Ga₅B₃N₇Sb (space group No. 156) by rVV10 -> volume 11.5 Å³ per atom
NOClF4 (space group I4cm), at 1 GPa by HSE06+D3 -> volume 13.7 Å³ per atom
K₆AsBi (space group No. 187), -1% biaxial strain in the (10-10) plane by HSE06 -> volume 41.1 Å³ per atom
Al₈Cu₃CoRu₄ (space group No. 38) by PBEsol -> volume 12.9 Å³ per atom
SnSb₃ (space group No. 166), -1% uniaxial strain along [11-20] by PBEsol -> volume 28.7 Å³ per atom
Pb₃Au₂ (space group No. 194) by HISS -> volume 26.8 Å³ per atom
Ni₂Y₇TeSe (space group No. 44), +1% uniaxial strain along [001] by PBEsol -> volume 24.6 Å³ per atom
CoNbNO (space group No. 129) by BEEF-vdW -> volume 9.6 Å³ per atom
Al₃Pt₂ (space group No. 164) by MEAM (force field) -> volume 16.2 Å³ per atom
P₂S₃ (space group No. 11) by PET-MAD-S 1.6+D3(BJ) (machine-learned potential) -> volume 20.1 Å³ per atom
BaTaO3 (space group P63/mmc) by SevenNet-l3i5 (machine-learned potential) -> volume 14.6 Å³ per atom
Al₂Te₃ (space group No. 109) by PBEsol -> volume 34.6 Å³ per atom
CuAg5 (space group Cmmm), +1.5% biaxial strain in the (001) plane by r2SCAN -> volume 16.5 Å³ per atom
TaSe₂ (space group No. 42), +2% biaxial strain in the (010) plane by optB88-vdW -> volume 24.0 Å³ per atom; vs lab value: unstrained TaSe2 (P63/mmc): volume = 21.75 Å³/atom (diffraction)
Cu₃Ni₆Ru₄Co₂ (space group No. 12), -1.5% uniaxial strain along [010] by PET-OMat-S (machine-learned potential) -> volume 11.8 Å³ per atom
BiScNa₂Se₂S₂ (space group No. 10) by PBEsol -> volume 23.1 Å³ per atom